First-principles data

orthorhombic LuVPO (Pmma) by WC => largest atomic spin magnetic moment 2.263 μB
tetragonal CrPt2In (P4/mmm) by AM05 => largest atomic spin magnetic moment 3.675 μB
hexagonal LaCmBr3Cl3 (P-6), +3% [11-20] uniaxial strain, lateral dimensions fixed by r2SCAN50 => largest atomic spin magnetic moment 6.655 μB
Cs2NaMnH6 (P-3m1), spins 120° spiral by hybrid DFT (HSE06) => largest atomic spin magnetic moment 2.146 μB, E − E(FM start) 0.105 meV per Mn atom
rhombohedral BiVCl6 (R-3), uniaxial strain ε = -2% along [0001] by BEEF-vdW => largest atomic spin magnetic moment 1.856 μB, E(ε) − E(0) 1.354 meV atom⁻¹, axial stress under uniaxial loading (tensile positive) -0.760 GPa
tetragonal MnFe2MgN (P4/mmm), -1% (001) biaxial strain by sX-LDA => largest atomic spin magnetic moment 3.936 μB
monoclinic HNiOCl (Cm), 120° spiral magnetic order by hybrid DFT (HSE06) => largest atomic spin magnetic moment 1.684 μB, energy measured from the state obtained with initially parallel spins 5.350 meV per Ni atom
rhombohedral RaMoF6 (R-3m), -1% (11-20) biaxial strain by DFT (r2SCAN) => largest atomic spin magnetic moment 1.706 μB, mean biaxial stress (tension positive) -1.126 GPa
rhombohedral BaNiC2O6 (R-3m) by LDA+U (remark: not the ground state) => largest atomic spin magnetic moment 1.813 μB
Cs5CoSeO2 (P4/mmm) by MS-PBEl => largest atomic spin magnetic moment 1.798 μB
tetragonal NaLuNi2F8 (I422) by PBE+U => largest atomic spin magnetic moment 1.840 μB
Na3CrH6 (C2/m) by hybrid DFT (HSE06) => largest atomic spin magnetic moment 2.988 μB
orthorhombic Mg4La2NdPd4 (Immm) by DFT (PBEsol) => largest atomic spin magnetic moment 3.201 μB
rhombohedral KGdSSe (R3m), using the KLaSSe cell parameters by hybrid DFT (HSE06) => largest atomic spin magnetic moment 6.869 μB
rhombohedral BaReF6 (R-3m) by DD-RSH-CAM => largest atomic spin magnetic moment 2.881 μB
NaCrSe2 (R-3m) by DFT (PBEsol) => largest atomic spin magnetic moment 2.967 μB, magneto-crystalline anisotropy energy per atom (positive values indicate an easy axis) 0.007 meV atom⁻¹, magnetocrystalline anisotropy constant K (K > 0 for an easy axis) 0.057 MJ/m³, orbital moment m_orb of the most strongly magnetic element 0.005 μB; vs experiment: ordered moment = 2.36 μB (for Cr, powder neutron diffraction)
tetragonal BaNdV2O5 (P4/mmm) by DFT (PBEsol) => largest atomic spin magnetic moment 2.946 μB
rhombohedral SrVF6 (R-3m), collinear AFM, moments changing sign from one (0001) plane to the next by optB88-vdW => largest atomic spin magnetic moment 0.896 μB
wolframite-type NiMoO4 (P2/c), at 10 GPa by DFT (PBEsol) => largest atomic spin magnetic moment 1.407 μB; vs experiment: NiMoO4 (C2/m) at ambient pressure: ordered moment = 1.45 μB (for Ni, 1.5 K, neutron powder diffraction)
wolframite-type MnMoO4 (P2/c), -2.25% biaxial (001) strain at constant perpendicular cell length by LC-ωPBE => largest atomic spin magnetic moment 4.502 μB
orthorhombic MnTe2 (Cmce), +1.6% (001) biaxial strain by hybrid DFT (HSE06) => largest atomic spin magnetic moment 3.898 μB; vs experiment: unstrained MnTe2 (cubic, Pa-3): ordered moment = 5 μB (for Mn, 4.2 K)
monoclinic Mn2As2O7 (C2/m), collinear AFM, moments changing sign from one (001) plane to the next by optPBE-vdW => largest atomic spin magnetic moment 4.474 μB
TlUF6 (R-3) by TM => largest atomic spin magnetic moment 1.083 μB
monoclinic CsCr5Se8 (C2/m), under 2 GPa pressure by TASK => largest atomic spin magnetic moment 3.464 μB